Simulation summary

MACE-MPA-0 (machine-learned potential) predicts that LiLa₂AuO₂Te₂ in No. 115 ((001) in-plane biaxial strain of +0.75%) has a strain energy of 0.793 meV per atom and an average in-plane stress (tensile positive) of 0.773 GPa.

SevenNet-0 (machine-learned potential) predicts that Hf2Nb2CN3 in P-3m1 has an E_form of -1.17 eV/atom.

HSEsol predicts that alpha-calcium (+3% strain along [111], no Poisson relaxation) has a computed band-gap energy of 0.00 eV. Experimentally, unstrained Ca (fcc, Fm-3m) has a band gap of 0 eV (a metal, no gap).

r2SCAN predicts that hexagonal Ga2S3 in P61 (+1% biaxial strain in the (0001) plane) has a volume per atom of 22.3 Å³ per atom. Measurements on unstrained Ga2S3 (Cc) find a volume of 21.34 Å³/atom (294 K, diffraction).

MACE-MPA-0 (machine-learned potential) gives CoV in No. 221 an E_form of -0.05 eV/atom.

LDA gives L21 NbNi₂Ga a DOS within ~0.2 eV of EF of 0.577 states/eV per atom and an average Fermi velocity of 3.337 10⁵ m/s.

r2SCAN predicts that ordered Zr₀.₅Ti₀.₅O₂ in No. 5 ((001) in-plane biaxial strain of +1.5%) has a strain energy of 3.768 meV per atom and an average in-plane stress (tensile positive) of 3.087 GPa.

HSE06 predicts that ScTiN₂ in No. 166 has a lowest q = 0 optical phonon frequency ν_opt (minus sign if imaginary) of 231.3 cm-1.

PET-OMat-S (machine-learned potential) gives Ca₃Ga₂As₄ in No. 15 an E_form of -0.84 eV/atom.

HSE06 gives LuCoIrGe₂ in No. 119 (remark: without LO-TO splitting) a maximum zone-center phonon frequency (no LO-TO splitting) of 306 cm-1.

PET-MAD-S 1.6 (machine-learned potential) predicts that ordered Sn₀.₅Ge₀.₅C₃ in No. 156 has a volume per atom of 9.7 Å³ per atom.

PET-OMAD-S (machine-learned potential) gives Mg4ZnAl in I422 (remark: without LO-TO splitting) a maximum zone-center phonon frequency (no LO-TO splitting) of 315 cm-1.

SCAN0 gives NaKSe in R-3m a computed band-gap energy of 3.24 eV.

rVV10 predicts that CaSn₃Se₄ in No. 221 has an E_form of -0.87 eV/atom.

SCAN+rVV10 predicts that SrAg3Ga2 in P6/mmm has a DOS within ~0.4 eV of EF of 0.405 states/eV per atom.

PBEsol predicts that MgZn₃Y₂Si₄ in No. 69 has a DOS within ~0.4 eV of EF of 0.321 states/eV per atom, a Hill-averaged shear modulus GH of 41.36 GPa, a VRH-averaged elastic modulus E of 107.5 GPa, a highest Γ-point phonon frequency of the simulation cell of 467.2 cm-1, a ν_VRH of 0.299 and a longitudinal wave velocity of the polycrystalline aggregate of 5.472 km/s.

GLLB-SC gives Cd2AsI in I-42d (at 3 GPa) a computed lowest direct band-gap energy E_dir of 1.550 eV.

GFN1-xTB (tight binding) predicts that rock-salt InP in Fm-3m (remark: without LO-TO splitting) has a maximum zone-center phonon frequency (no LO-TO splitting) of 237 cm-1. Experimentally, InP (zinc blende (B3), F-43m) has a highest zone-centre phonon of 306.9 cm⁻¹ (confocal micro-Raman).

SOGGA11 predicts that tantalum arsenide in No. 109 (+1% uniaxial strain parallel to [001]) (remark: without LO-TO splitting) has a maximum zone-center phonon frequency (no LO-TO splitting) of 241 cm-1. Experimentally, unstrained TaAs (non-centrosymmetric body-centred tetragonal, I41md) has a highest zone-centre phonon of 260.9 cm⁻¹ (single crystal, 300 K, polarized Raman scattering).

PBEsol+DMFT predicts that Ti2SSe2Te in P3m1 has a maximum long-time d-shell magnetic moment in the paramagnetic phase of 0.088 Bohr magnetons, a max. d-shell μ_inst of 1.527 Bohr magnetons and a mass enhancement m*/m of 1.134.

rVV10 predicts that ordered Hf₀.₅Zr₀.₅Br₄ in No. 3 (remark: doubtful) has a mh* (harmonic average over directions) of 1.096 m_0.

HSE06 gives Sc3AsS2 in Immm an incompressibility of 102 GPa.

r2SCAN gives Sc₈LiMg₃ in No. 8 a mean Mg–neighbor distance (12 nearest neighbors) of 3.214 angstrom and a mean Li–neighbor distance (12 nearest neighbors) of 3.216 angstrom.

GFN1-xTB (tight binding) predicts that Pd7Hg in Fm-3m has a volume per atom of 15.7 Å³ per atom.

PBEsol predicts that ordered Cs₀.₇₅Rb₁.₂₅S in No. 6 has an incompressibility of 15 GPa.

HSEsol predicts that Y2Ag4GaSi3 in Amm2 has a volume per atom of 18.2 Å³ per atom.

DSH gives NaRbS in No. 131 a computed band-gap energy of 3.68 eV.

PET-OMat-S+D3(BJ) (machine-learned potential) predicts that GeAsSe in No. 52 has an E_form of -0.12 eV/atom.

MACE-MPA-0 (machine-learned potential) predicts that RhCu₂Mg₃ in No. 123 has a stiffness matrix element C44 of 56.44 GPa, a ν_VRH of 0.279, a longitudinal wave velocity of the polycrystalline aggregate of 4.864 km/s, a S-wave velocity of the polycrystalline material of 2.694 km/s and a Debye temperature ΘD from the average sound velocity of 358.5 K.

PET-OMat-S (machine-learned potential) predicts that Y₆Co₄NiPd in No. 139 (-2.4% uniaxial strain parallel to [100]) (remark: without LO-TO splitting) has a maximum zone-center phonon frequency (no LO-TO splitting) of 194 cm-1.

PBEsol gives Zn₂TiSnO₆ in No. 146 a mean high-frequency relative permittivity of 5.440, an orientationally averaged refractive index in the long-wavelength limit of 2.332 and an optical birefringence (extraordinary minus ordinary) of -0.190.

r2SCAN+rVV10 predicts that Y₂CuNi in No. 123 has an E_form of -0.28 eV/atom.